DFT results

tetragonal SrI2Br4 [I4/mcm] by r²SCAN+rVV10 -> formation energy -1.00 eV atom⁻¹
monoclinic La2CuO4 (lanthanum cuprate) [P21/c] by r²SCAN+U -> formation energy -2.86 eV atom⁻¹
Mn2VF6 [P42/mnm] by r²SCAN+U -> formation energy -2.97 eV atom⁻¹
hexagonal Re2C [P63mc] by DFT-r2SCAN -> formation energy -0.01 eV atom⁻¹
monoclinic TeSeO4 [P21] by r²SCAN+rVV10 -> formation energy -0.93 eV atom⁻¹
orthorhombic ZnInTe [Pnma] by r²SCAN+rVV10 -> formation energy -0.12 eV atom⁻¹
triclinic Be4AlO4N [P1] by DFT-r2SCAN -> formation energy -2.58 eV atom⁻¹
RbTiTe2 [C2/m] by DFT-r2SCAN -> formation energy -1.06 eV atom⁻¹
monoclinic Ag2GaBO4 [P21/c] by DFT-r2SCAN -> formation energy -1.49 eV atom⁻¹
hexagonal Ge3WN4 [P63] by DFT-r2SCAN -> formation energy 0.07 eV atom⁻¹
VFeP [Pnma] by DFT-r2SCAN -> formation energy -0.71 eV atom⁻¹
monoclinic SrYO2 [P21/m] by DFT-r2SCAN -> formation energy -3.10 eV atom⁻¹
Au5Ge3F [P1] by DFT-r2SCAN -> formation energy -0.30 eV atom⁻¹
monoclinic LaYIrO5 [C2/m] by DFT-r2SCAN -> formation energy -2.67 eV atom⁻¹
trigonal Ag4Se [P-3m1] by r²SCAN+rVV10 -> formation energy 0.10 eV atom⁻¹
monoclinic FeTiSiO5 [Cc] by r²SCAN+U -> formation energy -2.77 eV atom⁻¹
hexagonal YZr2Te3 [P63/mmc] by r²SCAN+rVV10 -> formation energy -1.19 eV atom⁻¹
monoclinic Sr3AlWN5 [P21/c] by DFT-r2SCAN -> formation energy -1.23 eV atom⁻¹
WO2 [Pbcn] by DFT-HSE06 -> formation energy -1.85 eV atom⁻¹; vs experimental value: WO2 (P21/c): formation enthalpy = -589.6 kJ/mol (298 K, Kubaschewski thermochemical tables)
Ga3AlO3 [C2/m] by DFT-r2SCAN -> formation energy -1.86 eV atom⁻¹
HgZn2O3 [Pc] by r²SCAN+rVV10 -> formation energy -1.24 eV atom⁻¹
LiPN2 [Pca21] by DFT-r2SCAN -> formation energy -0.96 eV atom⁻¹
cubic Ba2AuBi [Fm-3m] by r²SCAN+rVV10 -> formation energy -1.03 eV atom⁻¹
trigonal MgBeSe2 [P3m1] by r²SCAN+rVV10 -> formation energy -1.17 eV atom⁻¹